At the PET-OMat-S (machine-learned potential) level, IMgPZn (space group P3m1, No. 156) (+1.6% biaxial strain in the (0001) plane) shows a lowest optical phonon at the zone centre (negative if imaginary) of 42.83 cm⁻¹.
At the PBE+D3 level, a 2D sheet of Ga2Sb4Se6Te3 (remark: doubtful) shows an electron affinity of 4.34 eV.
At the MACE-MPA-0 (machine-learned potential) level, AgO3Sc (space group Pm-3m, No. 221) (remark: without LO-TO splitting) shows a highest zone-center phonon frequency of 752 cm-1.
At the PBEsol level, Cu2TiZr (space group Cm, No. 8) (+0.5% uniaxial strain along [001]) shows a net magnetic moment of 0.00 μB/atom.
According to r2SCAN, GaN4ScY2 (space group P4mm, No. 99) (on the lattice of Y2ScInN4) (remark: without LO-TO splitting) has a highest zone-center phonon frequency of 685 cm-1.
At the LDA level, magnesium tin nitride (space group R3m, No. 160) shows a lowest optical phonon at the zone centre (negative if imaginary) of 114.7 cm⁻¹.
According to PBE, Cd2AsCl (space group P3m1) has a volume of 31.2 Å³/atom.
According to MACE-MPA-0 (machine-learned potential), Cl6CsMg2Rb (space group P-6m2, No. 187) (-2% biaxial strain in the (0001) plane) has a volume of 28.2 Å³/atom.
According to PET-OMat-S (machine-learned potential), AlGaN2 (space group P3m1, No. 156) (+2% biaxial strain in the (0001) plane, other dimensions held) (remark: without LO-TO splitting) has a highest zone-center phonon frequency of 660 cm-1.
According to r2SCAN, Au6Cs4S5 (space group P31m, No. 157) has a lowest optical phonon at the zone centre (negative if imaginary) of 24.59 cm⁻¹, a mean electronic relative permittivity of 4.137, a long-wavelength refractive index (mean over directions) of 2.034 and a birefringence (extraordinary less ordinary index) of -0.251.
At the PBEsol level, YVAl6 (space group Cmmm) (Amm2 order with 80% unlike pairs) shows a density of states within about 0.4 eV of the Fermi level of 0.394 states/eV per atom and an energy relative to the I4mm order of 23.04 meV/atom.
According to PBE, CCd2K4S2 (space group P4/mmm, No. 123) has a volume of 27.8 Å³/atom.
According to r2SCAN, InNbO4 (space group Cmmm) has a density of 6.086 g/cm³, a mean distance to the nearest neighbour of 2.005 Å, a lattice constant a of 6.753 Å, a lattice constant b of 6.974 Å, a lattice constant c of 3.148 Å and a mean distance from the Nb site to its 6 nearest neighbours of 1.999 Å.
At the LDA level, HfNb2O8Ti (space group Pm, No. 6) (-1.2% uniaxial strain along [100]) shows a density of states within about 0.4 eV of the Fermi level of 0.447 states/eV per atom.
At the r2SCAN level, S5TaV (space group Pm, No. 6) shows a density of states within about 0.2 eV of the Fermi level of 0.373 states/eV per atom.
At the HSE06@PBE level, lithium iodide (space group P63mc, No. 186) shows a calculated band gap of 5.36 eV. When LiI (P63mc) is measured, the optical gap is 6.12 eV (film, exciton spectrum).
At the LAK level, Cd2MgO4Sn (space group Amm2, No. 38) (-1% uniaxial strain along [010]) shows a mean electron effective mass of 0.37 m_e.
According to MACE-MPA-0 (machine-learned potential), CaGa6 (space group Pm-3m) (remark: without LO-TO splitting) has a highest zone-center phonon frequency of 361 cm-1.
According to r2SCAN, Co9S8 (space group Fm-3m) (-2% biaxial strain in the (001) plane) has a density of 5.839 g/cm³, a mean distance to the nearest neighbour of 2.109 Å, a shortest distance from S to its first shell of neighbours of 2.062 Å, a longest distance from S to its first shell of neighbours of 2.385 Å and a strain normal to the (001) plane of 1.625 %. Measurements on unstrained Co9S8 (cobalt pentlandite, Fm-3m) find a density of 5.22 g/cm³ (natural mineral, some Fe and Ni replacing Co).
At the WC level, calcium hafnium sulfide (space group P3m1, No. 156) shows a calculated smallest direct gap of 1.444 eV.
According to PBEsol, Mg2O3Zn (space group P-3m1, No. 164) (+1% uniaxial strain along [0001]) has a mean electron effective mass of 0.29 m_e.
At the LDA level, defect chalcopyrite CdIn2Te4 (space group I-4) shows a lowest optical phonon at the zone centre (negative if imaginary) of 45.88 cm⁻¹.
At the PBEsol level, GeSi (space group Pmma, No. 51) (+2.4% biaxial strain in the (100) plane, other dimensions held) shows a lowest optical phonon at the zone centre (negative if imaginary) of 100.6 cm⁻¹.
At the SevenNet-l3i5 (machine-learned potential) level, CdMgO4Zn2 (space group P3m1, No. 156) (+1.5% biaxial strain in the (11-20) plane) shows an energy relative to the unstrained cell of 3.114 meV/atom and a mean in-plane stress, positive in tension of 2.530 GPa.